1. CaMgS2, thin film exposing the (001) face, ≈8-Å-thick layer with the outermost Mg substituted by Mn, indices in the ordered crystal's lattice basis: r2SCAN max. atomic spin moment ms 4.411 Bohr magnetons
2. Sr2FeAuO6 (space group R-3, no. 148): r2SCAN (remark: not the ground state) max. atomic spin moment ms 3.808 Bohr magnetons
3. Y2S2Se (space group Immm, no. 71), P_S center, 1 out of 14: r2SCAN (remark: doubtful) max. atomic spin moment ms 0.530 Bohr magnetons
4. LiO2 (space group P2_1/c, no. 14), V_O^0 center (4-fold site), 24-atom host supercell: PBEsol max. atomic spin moment ms 0.344 Bohr magnetons
5. PbFe2P4O14 (space group P-1, no. 2): r2SCAN (remark: not the ground state) max. atomic spin moment ms 4.129 Bohr magnetons
6. TiMoCN (space group P6_3mc, no. 186): HISS max. atomic spin moment ms 0.558 Bohr magnetons
7. KFeCl4 (001) (space group P2_1/c, no. 14), thickness t = 9.7 Å: HSE06 max. atomic spin moment ms 4.042 Bohr magnetons
8. Y2CoNiO6 (space group R-3): r2SCAN+rVV10 max. atomic spin moment ms 1.492 Bohr magnetons
9. Ca6VO8 (space group I4/mmm): HSE06 max. atomic spin moment ms 0.975 Bohr magnetons
10. ScNiF5 (space group C2/c): r2SCAN (remark: not the ground state) max. atomic spin moment ms 1.764 Bohr magnetons
11. wolframite NiWO4: LDA+U (remark: not the ground state) max. atomic spin moment ms 1.651 Bohr magnetons [expt.: ordered moment 2.25 μB (for Ni, by neutron diffraction, on a single crystal)]
12. Mg4CuO5 (space group I4/mmm, no. 139): HISS max. atomic spin moment ms 0.819 Bohr magnetons
13. Na4AuCoO5 (space group Cmcm, no. 63), V_Au^0 center, 44-atom host supercell: r2SCAN max. atomic spin moment ms 2.793 Bohr magnetons
14. BaMnP2S8 (space group P-3, no. 147): PBEsol max. atomic spin moment ms 2.495 Bohr magnetons
15. orthorhombic ErMnO3 (100), thickness t = 8.2 Å: PBEsol (remark: doubtful) max. atomic spin moment ms 2.867 Bohr magnetons
16. Sc2V2O7 (010) (space group C2/m, no. 12), thickness t = 13.3 Å: HISS max. atomic spin moment ms 0.823 Bohr magnetons
17. MgCN2 (space group R-3m, no. 166), W_Mg center, 1 out of 13: r2SCAN (remark: doubtful) max. atomic spin moment ms 1.272 Bohr magnetons
18. TlMnCl3 (001) (space group Pnma, no. 62), thickness t = 14.4 Å: HSE12s max. atomic spin moment ms 4.630 Bohr magnetons
19. RbCdCrCl6 (space group P312, no. 149): r2SCAN max. atomic spin moment ms 2.827 Bohr magnetons
20. open-framework Si (Si24) (space group Cmcm, no. 63), Te_Si center (site 2 of 3), 1 out of 36: LDA max. atomic spin moment ms 0.000 Bohr magnetons
21. kagome-staircase Ni3V2O8: AM05+U max. atomic spin moment ms 1.768 Bohr magnetons [expt.: ordered moment 2.4 μB (single crystal, for Ni, 0.1 K, single-crystal neutron diffraction)]
22. WMoVSe6 (space group Cm), sheet, 2 layers: r2SCAN+D3(BJ) max. atomic spin moment ms 0.942 Bohr magnetons
23. Rb4Cl3Br (space group I4/mmm, no. 139), Ba_Rb center (next to 2 Br and 4 Cl), 1 out of 16: RS-DDH max. atomic spin moment ms 0.021 Bohr magnetons
24. Ni3In (space group P63/mmc), Ag substituting for Ni, 16.7% Ag: r2SCAN max. atomic spin moment ms 0.225 Bohr magnetons